| crystal | symmetry | case | functional | remark | result | measured |
|---|---|---|---|---|---|---|
| CaF2 (calcium fluoride) | Fm-3m | K_Ca defect, doped with 6.25% potassium | r2SCANh | - | calculated largest gap near EF 8.601 eV; total spin moment per cell 1 μB; largest single-site spin moment (m_max) 0.072 μB | undoped CaF2 (Fm-3m): band gap = 12.0 eV |
| KBiTe2 | R-3m | - | HSE06 | doubtful: it includes the strain energy of another functional's geometry | formation enthalpy -0.68 eV atom⁻¹ | - |
| (11-20)-oriented Nb4C2SiGe surface | P-6m2 | 6.4-Å-thick slab | HISS | - | calculated band gap Eg 0.00 eV | - |
| Nb3Au | P4/mmm | Cd_Au defect, site fraction 1/8 | MS-PBEl | doubtful: it includes the strain energy of another functional's geometry | substitution energy 0.94 eV | - |
| CrFe3Sb4 | P-3m1 | - | r2SCAN | doubtful: the run may have ended in a false, metastable or unconverged electronic or spin state | electronic density of states near the Fermi level (within about 0.4 eV) 0.765 states/eV per atom; DOS spin polarization near EF -37.07 %; largest single-site spin moment (m_max) 3.488 μB | - |
| Hf2Rh6C | Fm-3m | (111) surface, 13.7 Å film | PBEsol | - | workfunction 5.22 eV | - |
| Al4As3Sb | Cm | S_As defect (site 3 of 4), site fraction 1/12 | r2SCAN | - | lattice parameter along the a axis 13.39 Å; unit-cell parameter b 8.158 Å; unit cell dimension c 9.785 Å; average bond length at the dopant site (4 nearest neighbors) 2.496 Å; relative variation of the volume per atom -0.334 % | - |
| rhombohedral nickel(II) sulfide | - | - | PBEsol | - | cell volume per atom 13.2 Å^3/atom | volume = 14.02 Å³/atom (diffraction) |
| Cd3ZnSSe3 | Amm2 | Cu substituting for Zn, 1 in 4 | HSE06 | - | substitution energy 2.13 eV | - |
| TaNiGa | P31m | Sn_Ga defect, site fraction 1/9 | HSE06 | - | electronic density of states near the Fermi level (within about 0.4 eV) 0.360 states/eV per atom | - |
| SnSi2Ge3 | P21 | neutral Sn-on-Si antisite (site 2 of 2), 24-atom cell | HISS | - | electronic density of states near the Fermi level (within about 0.4 eV) 0.020 states/eV per atom | - |
| MgZr3Pt2PdAl2 | Cm | neutral Al vacancy, 27-atom cell, from the pure elements | TM | doubtful: it includes the strain energy of another functional's geometry | ΔEf 2.70 eV | - |